First-principles data

## Mg5Sr (Pmma, orthorhombic)
DFT (r2SCAN) results
calculated electronic band gap: 0.00 eV

## In3Zr7N2 (Cmmm, orthorhombic)
DFT (PBEsol) results
calculated electronic band gap: 0.00 eV

## SnLaO (P-3m1, trigonal)
hybrid DFT (HSE06) results
calculated electronic band gap: 0.00 eV

## TiAl4O8 (C2/m, monoclinic)
DFT (r2SCAN) results
calculated electronic band gap: 2.91 eV

## ordered Mg0.75Cd0.25Te (P-4m2, tetragonal)
G0W0 with spin-orbit coupling results
calculated electronic band gap: 3.14 eV
expt.: Mg0.75Cd0.25Te (alloy, F-43m): band gap = 2.8 eV (film)

## In2Zn3Te6 (R3, rhombohedral)
DD-r2SCANH with spin-orbit coupling results
calculated electronic band gap: 1.49 eV

## Ni3Sb2Te2 (Cm, monoclinic)
DFT (r2SCAN) results
calculated electronic band gap: 0.00 eV

## CdSeO3 (cadmium selenite) (Pnma, orthorhombic)
hybrid DFT (HSE06) results
calculated electronic band gap: 4.76 eV

## Ca2InPN4 (I-4)
G0W0 with spin-orbit coupling results
calculated electronic band gap: 3.95 eV

## InScS3 (P3m1, trigonal)
hybrid DFT (HSE06) results
calculated electronic band gap: 2.38 eV

## monazite terbium(III) phosphate
hybrid DFT (HSE06) results
remark: 4f levels left out
calculated electronic band gap: 7.77 eV

## Cu2SiO4 (I4_1/amd, tetragonal)
DFT (r2SCAN) results
calculated electronic band gap: 1.67 eV

## InMg2AgSe4 (Pmn2_1, orthorhombic)
an optimally tuned hybrid with spin-orbit coupling results
calculated electronic band gap: 2.83 eV

## GaLuO3 (P6_3cm, hexagonal), start: r²SCAN
GW (G₀W₀@r2SCAN) results
calculated electronic band gap: 5.21 eV

## Y2GaTe (Cmcm)
hybrid DFT (HSE06) results
calculated electronic band gap: 0.00 eV

## KSnSO4F (P-1, triclinic)
r2SCAN+rVV10 results
calculated electronic band gap: 4.09 eV

## Zn3K4F10 (I4/mmm, tetragonal)
hybrid DFT (HSE06) results
calculated electronic band gap: 6.56 eV

## Ca5Sb2Te2 (C2/m, monoclinic)
G0W0 with spin-orbit coupling results
calculated electronic band gap: 1.29 eV

## LaRh2Ga2 (P4/nmm)
DFT (PBEsol) results
calculated electronic band gap: 0.00 eV

## Cd2ZnTe3 (Cc)
evGW0 results
calculated electronic band gap: 1.99 eV

## Zr3Sc2Ge4 (Pnma, orthorhombic)
DFT (r2SCAN) results
calculated electronic band gap: 0.00 eV

## monoclinic Cu2SiS3 (Cc, monoclinic)
HSE06 with spin-orbit coupling results
calculated electronic band gap: 2.46 eV
expt.: band gap = 2.56 eV (powder)

## WTiRbO5F (Ima2, orthorhombic)
hybrid DFT (HSE06) results
calculated electronic band gap: 4.38 eV

## Sn2MnZnO6 (R3, rhombohedral)
hybrid DFT (HSE06) results
calculated electronic band gap: 2.19 eV

## NaYPO4F (C2/m, monoclinic)
DD-RSH-CAM with spin-orbit coupling results
calculated electronic band gap: 9.97 eV

## In2Cu2Se3S (C2, monoclinic)
r2SCAN+rVV10 results
calculated electronic band gap: 0.15 eV
expt.: CuInSe1.5S0.5 (alloy, I-42d): band gap = 1.1 eV (film, 295 K, optical transmission)

## SnZnTl2Te4 (I-42m, tetragonal)
hybrid DFT (HSE06) results
calculated electronic band gap: 1.02 eV

## Ta32ZnSr7O88 (P312, trigonal)
hybrid DFT (HSE06) results
calculated electronic band gap: 4.91 eV

## CuRb2F5 (P4/mmm, tetragonal)
DFT (r2SCAN) results
calculated electronic band gap: 1.36 eV

## Fe2Si3 (P-3m1)
DFT (r2SCAN) results
calculated electronic band gap: 0.00 eV

## BiTiO3Br (C2/m)
hybrid DFT (HSE06) results
calculated electronic band gap: 3.38 eV

## RhBaSb2 (Cmcm, orthorhombic)
DFT (PBEsol) results
calculated electronic band gap: 0.00 eV